Simulation summary

At the GGA-PBE level, an ultrathin sheet of PtNiO4 in P2/m (number of layers: 1) shows a CBM depth below vacuum of 6.80 eV.

At the PBE+U level, a (100) slab of ordered Mg0.5Zn0.5F2 (~13 Å thick ({110} of the parent tetragonal lattice), outermost F replaced by Br) shows a CBM depth below vacuum of 5.36 eV.

According to PBE+D3(BJ), a sheet of CdI2-type MgBr2 in P-3m1 (3 layers) has a CBM depth below vacuum of 2.69 eV.

According to GGA-PBE, the (11-20) surface of B2AsSb in R3m (7.2 Å film) has a CBM depth below vacuum of 4.61 eV.

According to GGA-PBEsol, a (0001) slab of Y2O3 (≈10 Å thick, Y → Sc substitution at the outermost Y sites) has a CBM depth below vacuum of 1.77 eV.

According to r²SCAN, an ultrathin sheet of SrBaF2I2 has a CBM depth below vacuum of 2.07 eV.

At the GGA-PBE level, an ultrathin sheet of BN in P-6m2 (thickness of 3 layers) shows a CBM depth below vacuum of 1.36 eV. In experiments on BN (cubic, F-43m), the electron affinity is -0.3 eV.

According to r²SCAN, a sheet of PtS2 in P-3m1 (3 layers) has a CBM depth below vacuum of 4.91 eV.

According to DFT-LDA, an ultrathin sheet of Sn2GeSSe5 in Cm (number of layers: 1) (remark: doubtful) has a CBM depth below vacuum of 5.76 eV.

According to r²SCAN, a (001) slab of MgO in Fm-3m (thickness t = 12.7 Å) has a CBM depth below vacuum of 1.24 eV. Experimentally, MgO (Fm-3m) has an electron affinity of 1 eV.

According to DFT-LDA, a sheet of 3R-MoS2 in R3m (2 layers) (remark: doubtful) has a CBM depth below vacuum of 4.42 eV. In experiments on MoS2 (P63/mmc), the electron affinity is 4 eV.

According to HSE, an ultrathin sheet of CdPSe3 in R-3 (thickness of 2 layers) has a CBM depth below vacuum of 4.05 eV.

At the PBE+D3 level, a (100) slab of beta-Ga2O3 (thickness t = 6.0 Å) shows a CBM depth below vacuum of 4.78 eV. Measurements on the (100) surface of Ga2O3 (C2/m) find an electron affinity of 4 eV (single crystal, (100) face, photoemission spectroscopy).

At the PBE0@PBE level, an ultrathin sheet of ordered Mo0.5W0.5Te2 in C2/m (number of layers: 1) shows a CBM depth below vacuum of 3.11 eV.

At the r²SCAN level, an ultrathin sheet of Ga3TeSe2 shows a CBM depth below vacuum of 3.70 eV.

At the GGA-PBEsol level, a (100) slab of Al2InPAs2 in I-4m2 (thickness t = 4.1 Å) shows a CBM depth below vacuum of 3.77 eV.

At the GGA-PBE level, a (11-20) slab of KRbGeF6 in P3m1 (thickness t = 5.9 Å) shows a CBM depth below vacuum of 2.05 eV.

According to HSE06@PBE, a (100) slab of Zn3O2S in Imm2 (thickness t = 3.5 Å) has a CBM depth below vacuum of 3.46 eV.

According to r2SCAN+rVV10, a sheet of W2MoS3Se3 in Cm (2 layers) (remark: doubtful) has a CBM depth below vacuum of 3.72 eV.

At the HSE level, a (110) film of CuCl (about 9 Å thick) shows a CBM depth below vacuum of 3.67 eV.

According to TPSS, a (10-10) slab of HfSiO4 in P6_3mc (thickness t = 5.1 Å) has a CBM depth below vacuum of 2.89 eV.

At the GGA-PBE level, a (0001) slab of GeSb2Se2Te2 in R-3m (thickness t = 13.0 Å) shows a CBM depth below vacuum of 3.59 eV.

At the r²SCAN level, the (11-20) surface of SnGeSi in P3m1 (4.2 Å film, hydrogen-capped) shows a CBM depth below vacuum of 2.93 eV.

At the LAK level, a (110) slab of NaCl (≈8 Å thick, Na → K substitution at the outermost Na sites) shows a CBM depth below vacuum of 0.86 eV.